Calculated properties

## SrAu2O2 (I4_1/amd)
r2SCAN+rVV10 results
calculated bandgap: 1.67 eV

## KV2O5 (Cc)
r2SCAN results
E_form: -2.56 eV atom⁻¹

## Mn5Fe4Al3 (C2/m)
r2SCAN results
E_form: -0.11 eV atom⁻¹

## Ca2Os2Al2B (I4/mmm)
r2SCAN results
total magnetic moment per atom: 0.00 μB per atom

## HoAgSe2 (P2/m)
r2SCAN results
ρ_calc: 6.87 g/cm3
E_compound − E_competing phases: 19 meV per atom
experiment: HoAgSe2 (tetragonal, AgYbS2 type, I41md): density = 7.42 g/cm³ (X-ray)

## NaLi2 (P6_3/mmc)
r2SCAN results
E_form: 0.04 eV atom⁻¹

## URh2GaGe (P4/nmm)
r2SCAN results
ρ_calc: 10.96 g/cm3
E_compound − E_competing phases: 19 meV per atom
cohesive energy per atom: 5.33 eV atom⁻¹
total density of states (TDOS) at E_F: 0.77 per eV per atom

## MgBe2N2 (P-3m1)
r2SCAN+rVV10 results
bulk elastic modulus: 200 GPa

## CoRhZn2 (Fm-3m)
PBEsol results
mean atomic volume: 12.4 Å3/atom

## LuZnAsO (P4/nmm)
HSE06 results
calculated minimum vertical gap between the valence and conduction bands: 1.71 eV
ρ_calc: 8.18 g/cm3

## KNbO2 (Cm)
HSE06 results
calculated minimum vertical gap between the valence and conduction bands: 2.02 eV

## CaNi2O4 (P2_1/m)
r2SCAN+U results
mean atomic volume: 11.2 Å3/atom

## InSnI3 (Cmcm)
r2SCAN results
ρ_calc: 5.04 g/cm3
E_compound − E_competing phases: 9 meV per atom
cohesive energy per atom: 2.41 eV atom⁻¹

## U5Sb4 (P6_3/mcm)
r2SCAN+rVV10 results
remark: the magnetic order is undecided
maximum local magnetic moment: 3.18 μ_B
saturation magnetization: 0.86 T
magnitude of the spin polarisation P at the Fermi energy: 53 %
lowest energy among non-FM spin configurations, referenced to FM: 3 meV per magnetic atom

## K2VCoAs2 (P-4m2)
r2SCAN results
ρ_calc: 3.22 g/cm3
E_compound − E_competing phases: 96 meV per atom
cohesive energy per atom: 3.28 eV atom⁻¹
total density of states (TDOS) at E_F: 0.43 per eV per atom

## VCo5Pt2 (Amm2), double counting: fixed, kelvin: 600
PBEsol+DMFT at 600 K with a fixed double counting, paramagnetic results
DMFT bandgap E_g in the PM phase: 0.0 eV
DMFT mass enhancement: 2.0
coefficient of the T-linear electronic heat capacity per formula unit in DMFT: 89.0 mJ/(mol K²)
largest screened local moment along one axis from paramagnetic DMFT: 0.9 μ_B
maximum instantaneous local moment along a single axis (DMFT): 1.89 μ_B

## Ti2CuAl5 (P4/mmm)
r2SCAN results
E_form: -0.44 eV atom⁻¹

## CaAl2Si2 (P-3m1)
r2SCAN results
ρ_calc: 2.38 g/cm3
total density of states (TDOS) at E_F: 0.09 per eV per atom

## Sr2MnTaO6 (C2/m)
r2SCAN+U results
E_form: -3.09 eV atom⁻¹

## SrNi2P4 (I4/mmm), element: Sr
PBEsol, harmonic results
softest optical mode frequency at q = 0 in GGA-PBEsol (negative if unstable): 81 cm^-1
highest Γ-point phonon frequency without LO-TO splitting (PBEsol): 501 cm^-1
PBEsol-calculated frequency of the lowest-lying cell-doubling phonon (negative for an unstable mode): 59 cm^-1
largest imaginary phonon frequency from PBEsol (shown as negative, 0 if none): 0 cm^-1
ω_max (PBEsol phonons): 506 cm^-1
average phonon frequency (PBEsol): 250 cm^-1

## BiIn3Te6 (Pm)
r2SCAN+rVV10 results
total magnetic moment per atom: 0.00 μB per atom

## scheelite-type LiBiF4
PBE results
mean atomic volume: 13.6 Å3/atom
experiment: volume = 13.25 Å³/atom (diffraction)

## Cs2NaCmBr6 (Fm-3m)
r2SCAN+rVV10 results
E_form: -2.05 eV atom⁻¹

## LaB4 (P4/mbm)
PBE results
G: 154.6 GPa
tensile modulus: 356 GPa